Sr3Ge2P4 (P21/c): theory against experiment

### Volume
| source | value | notes |
|---|---|---|
| r2SCAN+rVV10 | 25.17 Å³/atom | calculated |
| experiment | 25.29 Å³/atom | diffraction |